crystal & symmetry & theory & remark & net magnetization [μB/atom] & observed \\
\hline
Pd2MnSn & Fm-3m & BEEF-vdW & - & 1.07 & saturation moment per atom 1.06 μB (L2_1) \\
C14 HfMn2 & P63/mmc & rev-vdW-DF2 & - & 0.34 & - \\
manganese niobate & Pbcn & DFT (r2SCAN) & in its own antiferromagnetic order & 0.00 & - \\
Heusler GaTiNi$_{2}$ & - & BLYP & - & 0.00 & - \\
GdCd$_{4}$O$_{10}$B$_{3}$ & Cm & AM05 & - & 0.39 & - \\
CsCl-type GaRu & - & HSE06+D3 & - & 0.11 & - \\
CuSiO3·H2O & R-3 & HSEsol & in its own antiferromagnetic order & 0.00 & - \\
SnMn$_{3}$ & P6$_{3}$/mmc & revPBE+D3 & in its own antiferromagnetic order & 0.00 & - \\
CsTi3Bi5 & P6/mmm & revPBE+D3 & - & 0.00 & - \\
Au$_{2}$V & Cmcm & BLYP & in its own antiferromagnetic order & 0.00 & - \\
1T-vanadium diselenide & - & DFT (LDA) & - & 0.00 & - \\
GdPt2 & Fd-3m & DFT (r2SCAN) & - & 2.38 & net moment 2.33 μB/atom (roughly, by magnetic measurements) \\
rhodochrosite (manganese carbonate) & R$\bar{3}$c & PBE0 & in its own antiferromagnetic order & 0.00 & - \\
Os$_{4}$CeP$_{12}$ & Im$\bar{3}$ & LAK & in its own antiferromagnetic order & 0.00 & - \\
GdPt & Pnma & HSEsol & - & 3.58 & net moment 3.35 μB/atom (at 4.2 K, from the spontaneous magnetisation) \\
D03 GaFe$_{3}$ & - & revPBE & - & 1.63 & - \\